| Compound | Symmetry | Case | Method | Remark | Result | expt. |
|---|---|---|---|---|---|---|
| Ge3As4 | Fd-3m | - | PBEsol | - | crystal density 5.560 g/cc; average nearest-neighbor distance 2.514 Å; unit cell dimension a 10.73 Å; average As-site bond length (4 nearest neighbors) 2.567 Å | - |
| CdZnSiO4 | Imma | - | PBEsol | - | calculated E_g^dir 1.620 eV | - |
| Nb4CS3 | P3m1 | - | PBE | - | near-Fermi-level density of states (DOS, window half-width ≈ 0.4 eV) 0.648 states/eV per atom | - |
| Cs2TlGaBr3F3 | R3m | - | PBE | - | electron band mass 0.42 m0 | - |
| KScTi2O6 | P4/mmm | - | PBE | - | volume per atom 11.5 Å³/atom | - |
| MgCdS2 | R3m | - | SevenNet-0+D3(BJ) (machine-learned potential) | - | elastic constant C44 15.32 GPa; Hill-averaged Poisson ratio 0.362; polycrystalline longitudinal sound velocity 4.836 km/s; polycrystalline transverse sound velocity 2.246 km/s; Debye temperature Θ_D from the average sound velocity 262.2 K | - |
| NiAg4 | C2/m | - | PBEsol | - | average Ni-site bond length (12 nearest neighbors) 2.780 Å | - |
| WMoS2Se2 | P-6m2 | - | GFN1-xTB (tight binding) | doubtful: it relaxed to a cell whose proportions differ from the given one's by over 8% | orientationally averaged effective hole mass (harmonic average) 1.087 m0 | - |
| FePtMn6 | Cmcm | - | PBEsol | doubtful | crystal density 10.62 g/cc; average nearest-neighbor distance 2.464 Å; unit cell dimension a 7.097 Å; unit cell dimension b 10.10 Å; lattice parameter c 5.065 Å; average Mn-site bond length (12 nearest neighbors) 2.523 Å | - |
| La3Ti2AlO9 | P4/mmm | under biaxial strain of +1% in the (100) plane | PBEsol | - | near-Fermi-level density of states (DOS, window half-width ≈ 0.4 eV) 0.328 states/eV per atom; energy relative to the unstrained structure 2.857 meV per atom; avg. in-plane stress (+ = tension) 3.822 GPa | - |
| SnSi5C3Ge3 | P3m1 | -1% uniaxial strain along [0001] | PBE | - | mean transverse normal strain 0.180 % | - |
| CoCu | P2/m | - | LDA | - | calculated bandgap 0.00 eV | - |
| PtBi4 | P4/nbm | - | PET-OMat-S (machine-learned potential) | - | K_0 65 GPa | - |
| MgTiO3 | Pm-3m | at 8 GPa | PBEsol+U | without LO-TO splitting | highest Γ-point phonon frequency 752 1/cm | MgTiO3 (R-3) at ambient pressure: highest zone-centre phonon = 714 cm⁻¹ (powder, 293 K, Raman spectroscopy) |
| Ge2ScGaTe5 | P3m1 | - | LDA | - | heat of formation -0.40 eV per atom | - |
| ScInAl2N4 | P3m1 | at 4.5 GPa | r2SCAN | - | volume per atom 12.3 Å³/atom | - |
| Ca2CdNiO6 | P4/mmm | - | RPBE | - | net spin moment 0.17 μB/atom | - |
| BaSrTi2O6 | Imm2 | - | PBE | - | volume per atom 12.9 Å³/atom | - |
| Al4P3As | P-4m2 | ε_biax = +2.25% in the (001) plane, all other strains zero | LDA+SOC | doubtful | electron band mass 0.34 m0 | - |
| Cu2WO4 | Fd-3m | - | PBEsol | doubtful: the cell is unstable against strain in DFT | elastic constant C11 97.08 GPa; elastic constant C12 137.3 GPa; elastic constant C44 18.78 GPa | - |
| InYO3 | P3m1 | - | GW (G₀W₀@PBE) | - | calculated E_g^dir 3.162 eV | - |
| Ag4PdCuSn2 | Pm | under biaxial strain of -1.5% in the (001) plane | PBEsol | - | calculated bandgap 0.00 eV | - |
| PtRhCo2 | R-3m | - | MACE-MPA-0 (machine-learned potential) | - | Voigt–Reuss–Hill shear modulus 112.2 GPa; VRH Young's modulus 289.0 GPa; elastic constant C11 416.2 GPa; elastic constant C12 166.5 GPa; elastic constant C13 127.3 GPa; elastic constant C33 380.6 GPa | - |
| Ca6N2SbAs | Fm-3m | under biaxial strain of -1.2% in the (110) plane | PBE | - | crystal density 3.507 g/cc; average nearest-neighbor distance 2.589 Å; shortest As–X distance (X in the first shell) 3.370 Å; longest As bond length in the first coordination shell 3.428 Å; strain perpendicular to the (110) plane 0.507 % | - |